Simulation summary

HISS gives Fe₃Ir (100) (Pmmn, #59) (4.0 Å thick layer) a density of states within about 0.2 eV of the Fermi energy of 0.278 states/eV per atom, a spin polarization near the Fermi level of -31.52 % and a largest atomic spin magnetic moment of 3.384 μ_B. r2SCAN+rVV10 gives Fe2Pt2Ni5 (C2/m) a density of states within about 0.2 eV of the Fermi energy of 0.795 states/eV per atom, a spin polarization near the Fermi level of -61.81 % and a largest atomic spin magnetic moment of 3.165 μ_B. r2SCAN+D3(BJ) predicts that a neutral vacant S site (6-fold site) in Sb₂STe₂ (Cm, #8) (pure-element reservoirs, 30-atom supercell) (remark: doubtful) has a defect formation enthalpy ΔHf of 1.67 eV. HISS gives ZnV2O6 (Amm2) a calculated electronic band gap of 4.10 eV. In experiments on ZnV2O6 (C2/m), the band gap is 2.09 eV (powder, diffuse reflectance). r2SCAN meta-GGA gives Sc₃HfPd₄ (11-20) (R-3m, #166) (6.9 Å thick layer) a work function Φ of 3.65 eV. mBEEF predicts that a film, in (010) orientation, of Co₅NiGa₆ (t_film ≈ 12 Å, surface ∥ parent {110}_cubic, outermost Co → Fe) has a density of states within about 0.2 eV of the Fermi energy of 0.416 states/eV per atom, a spin polarization near the Fermi level of 1.47 % and a largest atomic spin magnetic moment of 2.504 μ_B. r2SCAN meta-GGA gives RhCuAg7 (Imm2) an atomic volume of 16.2 A^3/atom. DFT (PBEsol) gives a Mo atom occupying a U lattice site in LiCaUF₈ (I-4, #82) (site fraction 1/4) a net spin magnetization integrated over the cell of 4 μ_B and a largest atomic spin magnetic moment of 0.857 μ_B. HISS gives Rb₂MnHgCl₆ (100) (Fm-3m, #225) (7.2 Å thick layer) (remark: not the ground state; doubtful: the run may have ended in a false, metastable or unconverged electronic or spin state) a net spin moment of 0.30 μ_B/atom. OFR2 gives HgPo (Fm-3m, #225) an atomic volume of 29.5 A^3/atom. Measurements on it find a volume of 30.52 Å³/atom (diffraction). r2SCAN+SOC predicts that a neutral As vacancy (site 1 of 3) in Ta2Nb4As3P3 (Imm2) (48-atom cell) has a density of states within about 0.4 eV of the Fermi energy of 0.281 states/eV per atom. DFT (PBEsol) gives MgPbS2 (R-3m) an elastic stiffness constant C13 of 49.70 GPa, an elastic stiffness constant C33 of 116.6 GPa, an elastic stiffness constant C44 of 45.62 GPa, a Voigt-Reuss-Hill Poisson ratio ν_VRH of 0.276, an isotropic aggregate VP of 4.501 km/s and a vt (polycrystal) of 2.502 km/s. GAM predicts that a neutral interstitial H atom in Ca₄Sb₂S (I-42d, #122) (pure-element reservoirs, 28-atom supercell) has a defect formation enthalpy ΔHf of 0.24 eV. vdW-DF3-opt2 gives the (100) surface of Mg3ZnO4 (P4/nmm) (6.0 Å film) a calculated minimum direct band gap of 1.215 eV. HISS predicts that the (110) surface of Mo5Pt4 (I4/mmm) (11.8 Å film) has a work function Φ of 4.56 eV. rev-vdW-DF2 predicts that BiSb₃S₂Te₄ (Pm, #6) (remark: doubtful: the gap is so narrow that the bands may be inverted) has a hole effective mass (harmonic mean over directions) of 0.167 m_0. PBEsol+D3(BJ) predicts that a Sn atom occupying a Bi lattice site in Cu₄BiP₁₀ (R3m, #160) (site fraction 1/4) has a density of states within about 0.4 eV of the Fermi energy of 0.152 states/eV per atom. DFT-LDA gives RbKMgH₄ (100) (I4mm, #107) (6.1 Å thick layer) an IP of 3.31 eV. r2SCAN meta-GGA predicts that a neutral vacant Sb site in FePd₅Sb (P4/mmm, #123) (28-atom simulation cell) has a density of states within about 0.4 eV of the Fermi energy of 0.525 states/eV per atom, a net spin magnetization integrated over the cell of 0.000 μ_B and a largest atomic spin magnetic moment of 3.690 μ_B. HSE06 hybrid DFT gives a neutral vacant P site in Sr₃Ca₃As₄P₂ (P-62m, #189) (36-atom simulation cell) an average outward movement of the atoms coordinating the defect site of 0.247 Å and a maximum change in position of a host atom of 0.247 Å. MS1 gives a neutral vacant Hf site in HfSbTe (C2/m, #12) (30-atom simulation cell) a density of states within about 0.4 eV of the Fermi energy of 0.336 states/eV per atom. DFT (PBEsol) predicts that a neutral vacant vanadium site (site 5 of 5) in V₁₄MoIr (P4/mmm, #123) (32-atom simulation cell) has a density of states within about 0.4 eV of the Fermi energy of 1.265 states/eV per atom. r2SCAN+rVV10 predicts that a Cr atom occupying an Ag lattice site in 2H delafossite AgAlO₂ (site fraction 1/8) has a net spin magnetization integrated over the cell of 5 μ_B and a largest atomic spin magnetic moment of 3.460 μ_B. r2SCAN meta-GGA predicts that Ga₂AlN₂P (100) (Imm2, #44) (10.2 Å thick layer) has an IP of 5.63 eV.